Simulation summary

According to r2SCANh, strontium zirconium oxide (space group Pnma) has a cell volume per atom of 13.8 Å³ per atom. Experiment gives it a volume of 13.79 Å³/atom (diffraction).
According to revTPSS, cubic iron monogermanide has a formation energy from the elements of -0.19 eV per atom.
At the r2SCAN level, rock-salt europium(II) selenide (space group Fm-3m) shows a lattice constant a of 6.109 Å. Experimentally, it has a = 6.191 Å.
According to PBE0, β-tungsten oxide (O29W10) has a lattice constant a of 12.022 Å, a cell length b of 3.763 Å, a cell length c of 23.672 Å and a unit cell parameter beta of 94.18 deg. In the lab, it shows a = 12.08, b = 3.782, c = 23.62 Å (polycrystal, powder X-ray diffraction, on the paper's own axes).
According to PBEsol, Au2Zr (space group I4/mmm) has a formation energy from the elements of -0.64 eV per atom.
According to r2SCAN+rVV10, A-lanthanum(III) oxide has a formation energy from the elements of -3.74 eV per atom. Experiment gives La2O3 (P-3m1) a formation enthalpy of -1793.7 kJ/mol (A-type hexagonal).
According to RPBE, rhodochrosite (manganese(II) carbonate) has an elastic stiffness constant C33 of 103 GPa, an elastic stiffness constant C44 of 27.6 GPa and an elastic stiffness constant C66 of 44.9 GPa. In experiments on it, the C33 is 133 GPa (Brillouin scattering), the C44 is 44.5 GPa (Brillouin scattering) and the C66 is 66 GPa (Brillouin scattering).
At the r2SCAN level, tolbachite (CuCl2) (space group C2/m) shows a formation energy from the elements of -0.76 eV per atom. When CuCl2 (C2/m) is measured, the formation enthalpy is -53.4 kcal/mol (291 K).
According to rev-vdW-DF2, rock-salt europium(II) telluride has a cell volume per atom of 33.8 Å³ per atom. Experimentally, it has a volume of 35.68 Å³/atom (diffraction).
At the r2SCAN level, zinc tin antimonide (space group I-42d) shows a formation energy from the elements of -0.11 eV per atom.
At the r2SCAN level, potassium triniobate (space group Cmcm) shows a formation energy from the elements of -2.85 eV per atom.
According to B3LYP, chalcopyrite ZnSiP2 (space group I-42d) has a lattice constant a of 5.463 Å and a cell length c of 10.585 Å. In experiments on it, a = 5.399, c = 10.45 Å (chalcopyrite, single crystal X-ray diffraction).
At the PET-OMAD, harmonic, on a structure that the potential relaxed and DFT didn't level, rock-salt rubidium iodide (remark: without LO-TO splitting) shows a top zone-centre optical mode of 69 cm^-1. Measurements on RbI (Fm-3m) find a highest zone-centre phonon of 76 cm⁻¹ (film, far-infrared transmission).
According to HSE06+D3, orthorhombic palladium diselenide has a formation energy from the elements of -0.37 eV per atom.
At the r2SCAN0 level, holmium ferrite (space group Pnma) (remark: 4f levels left out) shows a computed lowest direct bandgap of 5.14 eV. As measured, it has an optical gap of 2.07 eV (taking the gap as direct, at room temperature, from a Tauc plot of absorbance, on a polycrystal).
According to r2SCAN+D4, cubic yttrium(III) oxide has a v_L of 6.88 km/s, a shear wave velocity of 3.63 km/s and a Debye temperature θ_D of 490 K. In experiments on it, the longitudinal speed of sound is 6.66 km/s (cubic, polycrystal, 298 K, resonance), the transverse speed of sound is 3.712 km/s (polycrystal, 99.7% dense, ultrasonic) and the Debye temperature is 465 K (cubic, single crystal).
According to PBEsol, alpha-tetraphosphorus trisulfide has a lattice constant a of 10.264 Å, a cell length b of 9.448 Å and a cell length c of 14.160 Å. Experiment gives P4S3 (Pnma) a = 10.456, b = 9.548, c = 13.625 Å (diffraction, on the paper's own axes).
At the BEEF-vdW level, beta-ferrous sulphate (remark: in its own antiferromagnetic order) shows a magnetic moment of 0.00 μ_B/atom.
According to revPBE, BaLa2In2S7 (space group Pbam) has a cell volume per atom of 25.8 Å³ per atom.
According to HSE06+D3, Ba2GaSe4 (space group P21/c) has a computed E_gap of 1.90 eV. When it is measured, the band gap is 1.63 eV (UV/vis/NIR diffuse reflectance).
At the PBE level, NaCl-type lanthanum monophosphide shows a cell volume per atom of 27.7 Å³ per atom. When it is measured, the volume is 27.34 Å³/atom (diffraction).
At the BLYP level, catangasite (space group P321) shows a lattice constant a of 8.309 Å and a cell length c of 5.054 Å. Experiment gives it a = 8.11, c = 4.983 Å (single crystal, single-crystal X-ray diffraction).
According to HSEsol, monoclinic chromium monosulfide has a lattice constant a of 3.862 Å, a cell length b of 5.835 Å, a cell length c of 6.069 Å and a unit cell parameter beta of 102.67 deg.
According to r2SCAN+D3, monoclinic zirconium oxide (space group P2_1/c) has a formation energy from the elements of -3.77 eV per atom. Experiment gives it a formation enthalpy of -258.2 kcal/mol, or -3.732 eV/atom (baddeleyite).
According to PBEsol, tetragonal spinel zinc manganese oxide has an ω_max(Γ) with LO-TO splitting of 672 cm^-1.
According to r2SCAN+D4, chromium trichloride (space group C2/m) has a computed E_gap of 2.38 eV. As measured, CrCl3 (C2/m) has an optical gap of 3.1 eV (monoclinic layered, optical transmission).
According to HSE06, zirconium triselenide (space group P2_1/m) has an ε(0) of 10.3.
According to r2SCAN-L, orthorhombic calcium dichloride (space group Pnnm) has a cell volume per atom of 27.5 Å³ per atom. As measured, CaCl2 (Pnnm) has a volume of 28.09 Å³/atom (diffraction).
According to optB88-vdW, rhombohedral S (space group R-3) has a v_L of 3.36 km/s, a shear wave velocity of 1.97 km/s and a Debye temperature θ_D of 221 K. Experimentally, S (Fddd) has a Debye temperature of 187.5 K (single crystal, from elastic constants, ultrasonic wave velocities).
According to r2SCAN+D4, rutile manganese difluoride (space group P4_2/mnm) has a G_iso of 28.1 GPa, a polycrystalline Young's modulus E of 77.0 GPa, an isotropic Poisson's ratio of 0.370, an elastic stiffness constant C11 of 109 GPa, an elastic stiffness constant C12 of 92.7 GPa and an elastic stiffness constant C13 of 81.5 GPa. Experimentally, it has a shear modulus of 31.65 GPa (rutile, 300 K, Hill average of single-crystal constants, pulse ultrasonic), a Poisson's ratio of 0.346 (rutile, 298 K, Hill average from single-crystal elastic constants, ultrasonic pulse), a C11 of 102.4 GPa (rutile, single crystal, 300 K, ultrasonic velocity), a C12 of 78 GPa (rutile, single crystal, resonance frequency) and a C13 of 71 GPa (rutile, single crystal, resonance frequency).
At the revPBE level, orthorhombic barium disilicate shows a lattice constant a of 13.800 Å, a cell length b of 7.858 Å and a cell length c of 4.767 Å. When BaSi2O5 (Pnma) is measured, a = 13.53, b = 7.69, c = 4.63 Å (diffraction, on the paper's own axes).
At the r2SCAN level, tantalum(IV) chloride (space group C2/m) shows a lattice constant a of 12.232 Å, a cell length b of 6.786 Å, a cell length c of 8.412 Å and a unit cell parameter beta of 131.38 deg. Measurements on it find a = 11.898, b = 6.775, c = 8.145 Å (diffraction cell quoted from ICSD 402406, on the paper's own axes).